Simulation summary

According to DFT (PBEsol), intermetallic Zr$_{2}$Co$_{2}$In [P4/mbm, No. 127] (-1.5% uniaxial strain parallel to [100]) has a volume of 16.3 Å³ per atom.
At the MACE-MPA-0+D3(BJ) (machine-learned potential) level, HgCd7S6Te2 [P3m1] (-1% biaxial strain in the (0001) plane) shows a volume of 27.4 Å³ per atom.
According to DFT (PBE), CaPbSn2O6 [Pmm2] (at 2.5 GPa) has a volume of 13.7 Å³ per atom.
At the rVV10 level, OsIrSe$_{4}$ (osmium iridium selenide) [P2/m, No. 10] (at 1 GPa) shows a volume of 20.8 Å³ per atom.
At the SevenNet-0 (machine-learned potential) level, BaSrZr$_{2}$O$_{6}$ (barium strontium zirconium oxide) [P4/mmm, No. 123] ((001)-plane biaxial strain: -4.5%) shows a volume of 14.2 Å³ per atom.
At the DFT (PBE) level, hcp Re (+0.8% uniaxial strain parallel to [1$\bar{1}$00]) shows a volume of 15.0 Å³ per atom. In the lab, unstrained Re (P63/mmc) shows a volume of 14.71 Å³/atom (diffraction).
According to DFT-LDA, beta-GaS [P63/mmc] (+3% biaxial strain in the (0001) plane) has a volume of 21.5 Å³ per atom. Measurements on unstrained GaS (P63/mmc) find a volume of 21.57 Å³/atom (diffraction).
According to PBE+D3(BJ), ZrSnS3Se [P3m1] has a volume of 22.7 Å³ per atom.
According to PBE+D3(BJ), ordered SnS$_{1.5}$Se$_{0.5}$ [Pmc2$_{1}$, No. 26] (-1.2% uniaxial strain parallel to [010]) has a volume of 23.3 Å³ per atom.
According to PBE+D3(BJ), Al$_{4}$Te$_{2}$SeS [P3m1, No. 156] (at 8 GPa) has a volume of 22.6 Å³ per atom.
At the r2SCAN meta-GGA level, In2Ge2O7 [Fd-3m] (at 6 GPa) shows a volume of 10.3 Å³ per atom. Measurements on In2Ge2O7 (C2/m) at ambient pressure find a volume of 12.73 Å³/atom (300 K, diffraction).
At the GFN1-xTB (tight binding) level, SnSi$_{5}$Ge$_{6}$ [P$\bar{4}$m2, No. 115] shows a volume of 23.8 Å³ per atom.
According to r2SCAN meta-GGA, KLaZr$_{2}$O$_{6}$ (potassium lanthanum zirconium oxide) [P4/mmm, No. 123] has a volume of 14.1 Å³ per atom.
At the PET-OMat-S (machine-learned potential) level, NbCr2MoP4 [Pm] (at 6 GPa) shows a volume of 13.7 Å³ per atom.
According to r²SCAN+D3(BJ), Y$_{3}$Sc$_{4}$InN$_{8}$ (yttrium scandium indium nitride) [Pmmm, No. 47] has a volume of 12.7 Å³ per atom.
At the rigid-ion Morse (force field) level, rutile-type ZrO2 [P42/mnm] shows a volume of 12.8 Å³ per atom. As measured, ZrO2 (P21/c) has a volume of 11.74 Å³/atom (diffraction).
At the DFT (PBEsol) level, intermetallic LuVIn [Fmm2, No. 42] ((010)-plane biaxial strain: -1.5%) shows a volume of 20.2 Å³ per atom.
According to GFN1-xTB (tight binding), NbMoS4 [P-6m2] (at 1.5 GPa) has a volume of 16.6 Å³ per atom.
According to DFT (PBEsol), Pr$_{2}$TiCoO$_{6}$ (praseodymium titanium cobalt oxide) [Fm$\bar{3}$m, No. 225] has a volume of 11.0 Å³ per atom.
At the GFN1-xTB (tight binding) level, W$_{2}$Mo$_{2}$S$_{7}$Te [P3m1, No. 156] ((0001)-plane biaxial strain: +0.75%) shows a volume of 17.6 Å³ per atom.
At the PBE+U level, Cu$_{3}$MnRhO$_{5}$ (copper manganese rhodium oxide) [P2/m, No. 10] shows a volume of 11.8 Å³ per atom.
At the PET-OMat-S (machine-learned potential) level, Nb$_{4}$CrCN$_{4}$ [R3m, No. 160] shows a volume of 10.7 Å³ per atom.
According to DFT (PBEsol), BaY$_{2}$MnO$_{5}$ (barium yttrium manganese oxide) [Immm, No. 71] has a volume of 13.7 Å³ per atom.
According to DFT (PBEsol), NiB (nickel boride) [Cmcm, No. 63] (-1.5% uniaxial strain parallel to [001]) has a volume of 7.8 Å³ per atom. In experiments on unstrained NiB (Cmcm), the volume is 8.02 Å³/atom (diffraction).
At the DFT (PBEsol) level, Na$_{3}$N (sodium nitride) [P6$_{3}$/mmc, No. 194] shows a volume of 16.1 Å³ per atom. When Na3N (Pm-3m) is measured, the volume is 26.37 Å³/atom (293 K, diffraction).
At the PET-OMAD-S (machine-learned potential) level, ZnIn2S4 [Fd-3m] shows a volume of 21.2 Å³ per atom. As measured, it has a volume of 21.21 Å³/atom (diffraction).
At the DFT (PBE) level, intermetallic PdPt$_{2}$Ni [Pmmm, No. 47] shows a volume of 14.5 Å³ per atom.
At the SevenNet-l3i5 (machine-learned potential) level, Li2TaSbO6 [R-3] shows a volume of 10.9 Å³ per atom.
At the PET-OMat-S (machine-learned potential) level, Ba3Cd2Sb4 [C2/m] (-1% uniaxial strain along [010]) shows a volume of 36.0 Å³ per atom. Experimentally, unstrained Ba3Cd2Sb4 (C2/m) has a volume of 34.31 Å³/atom (120 K, diffraction).
At the PET-OMat-S (machine-learned potential) level, intermetallic CoCuAl$_{3}$ [P3m1, No. 156] shows a volume of 14.2 Å³ per atom.
At the DFT (PBE) level, GeHf$_{3}$O$_{8}$ [Cmcm, No. 63] shows a volume of 12.0 Å³ per atom.
According to WC, ScInO$_{3}$ (scandium indium oxide) [R$\bar{3}$, No. 148] has a volume of 12.1 Å³ per atom.